DFT results

Within HSE06, Zn$_3$Ni$_{36}$FeO$_{40}$ (space group P-1, triclinic) is found to have a formation energy per atom of -1.47 eV/atom.
Within r²SCANh, Mg$_{24}$CdZn$_7$S$_{32}$ (space group P-43m, cubic) is found to have a formation energy per atom of -1.50 eV/atom.
Within r²SCAN+rVV10, RaInAlSe4 (space group P4/nbm) is found to have a formation energy per atom of -1.35 eV/atom.
ZnBeTe$_2$ (space group I-42d, tetragonal) was studied in HSE06, where its formation energy per atom equals -0.55 eV/atom.
Within r2SCAN, TlO(OH) (space group Pmn2$_1$, orthorhombic) is found to have a formation energy per atom of -0.89 eV/atom.
Within r2SCAN, CdZn2Se3 (space group Cc) is found to have a formation energy per atom of -0.81 eV/atom.
Sc$_2$Mg$_3$Tl$_3$ (space group Pmmm, orthorhombic) was studied in r2SCAN, where its formation energy per atom equals -0.22 eV/atom.
TaMo2O6 (space group P42nm) was studied in r²SCAN+U+rVV10, where its formation energy per atom equals -2.49 eV/atom.
Within r2SCAN, ZnInAlSe$_4$ (space group I-4, tetragonal) is found to have a formation energy per atom of -0.88 eV/atom.
Within r²SCANh, Na$_4$TeO$_5$ (space group P-1, triclinic) is found to have a formation energy per atom of -1.69 eV/atom.
Within r2SCAN, RhZr32Te31 (space group Cm) is found to have a formation energy per atom of -0.98 eV/atom.
Within r2SCAN, kesterite Cu2ZnSnSe4 (space group I-4) is found to have a formation energy per atom of -0.48 eV/atom. Experimentally, it has a formation enthalpy of -0.5079 eV/atom (calorimetry of direct synthesis from the elements).
Within r2SCAN, post-perovskite CaRhO$_3$ is found to have a formation energy per atom of -1.92 eV/atom.
K2MgBr4 (space group I4/mmm) was studied in r²SCAN+rVV10, where its formation energy per atom equals -1.84 eV/atom.
ordered In$_{0.25}$Ga$_{0.75}$Se (space group Pm, monoclinic) was studied in r2SCAN, where its formation energy per atom equals -0.67 eV/atom.
AlTaO$_4$ (space group C2/m, monoclinic) was studied in HSEsol, where its formation energy per atom equals -3.13 eV/atom.
Within r2SCAN, Y$_5$Si$_6$ (space group Cmmm, orthorhombic) is found to have a formation energy per atom of -0.83 eV/atom.
Within r2SCAN, CaNd$_3$Pt$_8$ (space group R3m, rhombohedral) is found to have a formation energy per atom of -1.13 eV/atom.
CuSb (space group Pmma) was studied in r²SCAN+rVV10, where its formation energy per atom equals 0.08 eV/atom.
Within r2SCAN, Sc6Al2N (space group Fm-3m) is found to have a formation energy per atom of -0.75 eV/atom.
Ca3La2Ag3NbF18 (space group Pm) was studied in r2SCAN, where its formation energy per atom equals -3.41 eV/atom.
Sr8Sb4OF2 (space group I4/mmm) was studied in r²SCAN+rVV10, where its formation energy per atom equals -2.13 eV/atom.
Zn$_7$Be$_8$RuS$_{16}$ (space group P1, triclinic) was studied in r2SCAN, where its formation energy per atom equals -0.95 eV/atom.
Within HSE06, ordered CdSnSb$_{0.5}$P$_{1.5}$ (space group C2, monoclinic) is found to have a formation energy per atom of -0.12 eV/atom.